Computed values

formula & space group & case & functional & remark & V/N [Å3/atom] & experiment \\
\hline
AgFeC2O6 & R-3 & uniaxial [0001] strain of -3% & PET-OMat-S (machine-learned potential) & not the ground state & 11.1 & - \\
CoNi3Ge2Si2 & Pm & biaxial ε∥ = +1.5%, (001) plane & AM05 & - & 12.5 & - \\
CuGaS2 & P4/mmm & - & PBE+D3(BJ) & - & 15.5 & CuGaS2 (I-42d): volume = 18.72 Å³/atom (diffraction) \\
LiAgCl2 & P4/mmm & - & PET-OMat-S (machine-learned potential) & - & 20.4 & - \\
YAlO3 & R-3c & biaxial ε∥ = +1.5%, (0001) plane & PW91 & - & 10.6 & unstrained YAlO3 (P63/mmc): volume = 12.34 Å³/atom (diffraction) \\
NaGe2N3 & Cmc21 & uniaxial [010] strain of -0.75% & GGA-PBE & - & 12.6 & - \\
LaScO3 & R-3c & at a pressure of 2 GPa & SCAN & - & 13.1 & LaScO3 (Pnma) at ambient pressure: volume = 13.31 Å³/atom (diffraction) \\
H2MnFeO4 & Pmc21 & at a pressure of 6 GPa & r²SCAN & - & 8.1 & - \\
Cd2OS & P3m1 & biaxial ε∥ = +1.2%, (0001) plane & GGA-PBEsol & - & 20.3 & - \\
BiSbTe3 & R3m & - & PBEsol+D3(BJ) & - & 31.6 & - \\
rock-salt CdTe & Fm-3m & - & PBE+D3 & - & 27.5 & CdTe (F-43m): volume = 34.01 Å³/atom (diffraction) \\
Tl2SnPbI6 & P4/m & - & optB88-vdW & - & 46.7 & - \\
ordered PbS0.75Se0.125Te0.125 & R-3m & uniaxial [0001] strain of -1% & PET-OMAD-S (machine-learned potential) & - & 26.9 & - \\
IrNi5Cu2Al8 & Cmmm & - & SevenNet-l3i5 (machine-learned potential) & - & 12.6 & - \\
RhCo2 & P-6m2 & +1% uniaxial strain along [0001] & GGA-PBE & - & 12.3 & - \\
TiGa & P4/nmm & - & WC & - & 16.1 & - \\
MoAg & P4/mmm & - & GGA-PBEsol & - & 15.7 & - \\
ErAuAl & F-43m & - & GGA-PBE & - & 24.2 & - \\
RhCo3Ni4Al8 & P4/mmm & -1.2% uniaxial strain along [001] & DFT-LDA & - & 11.4 & - \\
HfTa3O8 & R-3 & at a pressure of 1.5 GPa & GGA-PBEsol & - & 10.7 & - \\
ordered Hf0.5Zr0.25Ti0.25O2 & Cm & at a pressure of 2 GPa & r²SCAN & - & 13.2 & - \\
ZrRuSi & P-62m & - & PET-OMAD-S (machine-learned potential) & - & 15.6 & volume = 15.78 Å³/atom (diffraction) \\
zinc-blende GaSb & F-43m & - & optB86b-vdW & - & 29.2 & - \\
Hf3Ru3BiAs2 & P3 & - & MACE-MPA-0 (machine-learned potential) & - & 17.6 & - \\